Simulation summary

At the HSE06 hybrid DFT level, rhombohedral PbNb₂V₂O₁₁ in R-3m, No. 166 shows a computed VBM–CBM gap of 3.65 eV.
According to r2SCAN+rVV10, a 2D sheet of tetragonal CoTe in P4/nmm, No. 129 (thickness 1 layer) has a computed VBM–CBM gap of 0.00 eV.
According to r2SCAN meta-GGA, a slab cut parallel to the (10-10) plane of Y₃PSe₂ (~14 Å slab cut parallel to {211} of the cubic parent structure, with Sc occupying the outermost Y sites) has a computed VBM–CBM gap of 0.00 eV.
At the optB88-vdW level, the (100) surface of SrMg2O3 in Immm (10.0 Å film) shows a computed VBM–CBM gap of 2.55 eV.
At the HSE12 level, tetragonal Ta₄V₄Fe₃Co in P4/nbm, No. 125 (remark: doubtful: the cell isn't fully relaxed) shows a computed VBM–CBM gap of 0.00 eV.
At the DFT (PBEsol) level, the (100) surface of Hf5CN4 in C2/m (13.9 Å film) shows a computed VBM–CBM gap of 0.00 eV.
According to MS0, orthorhombic Sc₂GaTe in Cmcm, No. 63 has a computed VBM–CBM gap of 0.00 eV.
According to HSE06 hybrid DFT, tetragonal Cs₂SeF₄Cl₂ in I4/m, No. 87 has a computed VBM–CBM gap of 3.97 eV.
At the HSE06 hybrid DFT level, the rhombohedral Nb₂CSb (11-20) surface in R-3m, No. 166 (6.5 Å thin film) shows a computed VBM–CBM gap of 0.00 eV.
At the HSE06 hybrid DFT level, the tetragonal YbNi₄As₂ (001) surface in P4₂/mnm, No. 136 (7.4 Å thin film) shows a computed VBM–CBM gap of 0.00 eV. As measured, bulk YbNi4As2 (P42/mnm) has a band gap of 0 eV (a metal, no gap).
At the HSE06 hybrid DFT level, a slab cut parallel to the (001) plane of ReTe₂ (≈13 Å thick, Te → S substitution at the outermost Te sites) shows a computed VBM–CBM gap of 0.00 eV.
At the r2SCAN meta-GGA level, the monoclinic PdAu₂Sn₂ (001) surface in C2/c, No. 15 (9.8 Å thin film) shows a computed VBM–CBM gap of 0.00 eV.
According to HSE06 hybrid DFT, rhombohedral Sc₃S₂ in R-3m, No. 166 has a computed VBM–CBM gap of 0.00 eV.
According to r2SCAN meta-GGA, the tetragonal CaIr₂Zn₄ (101) surface in I4/mmm, No. 139 (4.1 Å thin film) has a computed VBM–CBM gap of 0.00 eV.
At the HISS+SOC level, the (001) surface of Na4InBr5 in I4/m (12.2 Å film) shows a computed VBM–CBM gap of 4.32 eV.
According to DFT (PBEsol), the hexagonal HfV₂B₆ (10-10) surface in P6/mmm, No. 191 (9.1 Å thin film) has a computed VBM–CBM gap of 0.00 eV.
According to N12-SX, orthorhombic InPbClI₂ in Cmcm, No. 63 has a computed VBM–CBM gap of 2.87 eV.
According to DFT-LDA, a slab cut parallel to the (110) plane of CaYIr (≈7 Å thick, Ca → Mg substitution at the outermost Ca sites) has a computed VBM–CBM gap of 0.00 eV.
At the HSE06 hybrid DFT level, a slab cut parallel to the (11-20) plane of IrRhNi₂Al₄ (~8 Å slab cut parallel to {110} of the cubic parent structure, with Co occupying the outermost Al sites) shows a computed VBM–CBM gap of 0.00 eV.
At the HSE06 hybrid DFT level, the tetragonal MgWRh₂ (110) surface in P4/mmm, No. 123 (4.0 Å thin film) shows a computed VBM–CBM gap of 0.00 eV.
At the MS-B86bl level, monoclinic Y₂Cu₂Ge in C2/m, No. 12 shows a computed VBM–CBM gap of 0.00 eV.
At the r2SCAN meta-GGA level, the tetragonal Ti₂Ni₂CuAl₅ (100) surface in P4/mbm, No. 127 (8.7 Å thin film) shows a computed VBM–CBM gap of 0.00 eV.
At the DFT (PBEsol) level, the orthorhombic Cu₂O₃ (010) surface in Fdd2, No. 43 (14.9 Å thin film) shows a computed VBM–CBM gap of 0.00 eV.
According to r2SCAN meta-GGA, Al5PNAsSb2 in Cm has a computed VBM–CBM gap of 0.00 eV.